compound  symmetry  theory  remark  calculated minimum vertical gap between the valence and conduction bands [eV]  lab value
Pb3GeS4  Pm-3m  HSE  -  0.34  -
CsHgBr3  Pmm2  HSE  -  2.93  CsHgBr3 (trigonal noncentrosymmetric, P32): band gap = 3.0 eV (powder, UV-vis diffuse reflectance)
LaAcBr$_{4}$F$_{2}$  P$\bar{6}$m2, No. 187  HSE  -  5.04  -
Hg$_{4}$SiS$_{6}$  Cc, No. 9  HSE  -  1.28  -
cubic K$_{3}$Sb  Fm$\bar{3}$m, No. 225  r2SCAN+rVV10  -  1.40  band gap = 1.4 eV (cubic, p-type photocathode)
PmTaO$_{4}$  P2/c, No. 13  HSE  4f levels left out  6.00  -
CuAs$_{2}$Cl  R3m, No. 160  HSE  -  1.48  -
MnCl$_{3}$  R$\bar{3}$c, No. 167  HSE  -  0.40  -